DFT results

LAK gives rhombohedral Cd3Mg2LiO8 (R3m, rhombohedral) a DOS near EF (about ±0.4 eV) of 0.795 states/eV per atom.
DFT (PBE) predicts that cubic Na3SbO3 (I-43m, cubic) (external pressure of 6 GPa) has a computed min. direct gap of 3.135 eV.
DFT (PBE) gives orthorhombic Ni3CoSi8 (Pmmm, orthorhombic) (-1% biaxial strain parallel to (001)) a lattice constant a of 3.790 Å, a unit cell dimension b of 5.347 Å, a c of 7.717 Å, a crystallographic density Dx of 4.881 g/cm^3, a mean nearest-neighbor separation of 2.319 Å and a smallest first-neighbour distance of silicon of 2.313 Å.
PET-OMat-S (machine-learned potential) predicts that monoclinic Cd4SSeTe2 (Pm, monoclinic) (-1.5% biaxial strain parallel to (001)) has a minimum optical phonon frequency ω_min at the Γ point (imaginary modes negative) of 23.87 cm⁻¹.
rVV10 gives trigonal In4TeSeS2 (P3m1, trigonal) (remark: without LO-TO splitting) a highest Γ-point phonon frequency of 241 cm⁻¹.
DFT (PBEsol) gives monoclinic HfCdSi2O7 (C2, monoclinic) (-2.4% biaxial strain parallel to (100)) a me* of 0.47 m_e.
DFT (PBE) gives monoclinic Hg3MgGe2Se8 (C2, monoclinic) (+0.8% biaxial strain parallel to (001)) a cell volume per atom of 28 Å3/atom.
rev-vdW-DF2+U gives Sc2CoFeO6 (R3) a highest spin magnetic moment among all atomic sites of 4.230 μ_B.
vdW-DF-cx predicts that NbMoN2 (P63/mmc) (+2.4% uniaxial strain along [0001]) has a DOS near EF (about ±0.2 eV) of 0.343 states/eV per atom.
DFT (PBEsol) gives monoclinic W2ZnCdO8 (P2, monoclinic) a bulk modulus K of 139 GPa.
DFT (PBE) gives rhombohedral Mn3CaLi2O8 (R-3m, rhombohedral) a crystallographic density Dx of 3.542 g/cm^3, a mean nearest-neighbor separation of 1.912 Å, a lattice constant a of 5.804 Å, a c of 16.72 Å and a mean bond length between the Ca site and its 6 nearest neighbours of 2.331 Å.
revPBE predicts that MgZnS2 (P3m1) (remark: without LO-TO splitting) has a highest Γ-point phonon frequency of 347 cm⁻¹.
DFT-LDA gives γ′-NiFe3N (+1.5% uniaxial deformation along [110]) a DOS at the Fermi level of 1.418 states/eV per atom, a spin polarization near the Fermi level of -42.33 % and a highest spin magnetic moment among all atomic sites of 1.832 μ_B.
DFT (PBEsol) gives monoclinic Ti2ZrHfO8 (Pm, monoclinic) (+3% axial strain along [010] at fixed cross-section) a computed min. direct gap of 2.789 eV.
PBE+D3(BJ) predicts that 2H-SnS2 (P-3m1, trigonal) (-2% uniaxial deformation along [11-20]) (remark: without LO-TO splitting) has a highest Γ-point phonon frequency of 338 cm⁻¹. In the lab, unstrained SnS2 (P-3m1) shows a highest zone-centre phonon of 339 cm⁻¹ (single crystal, room-temperature far-infrared reflectivity).
PET-OMat-S (machine-learned potential) gives In2GaPSb2 (Imm2) (+5.4% shear strain between [100] and [001]) a strain energy Es of 9.197 meV per atom and a shear stress of 1.777 GPa.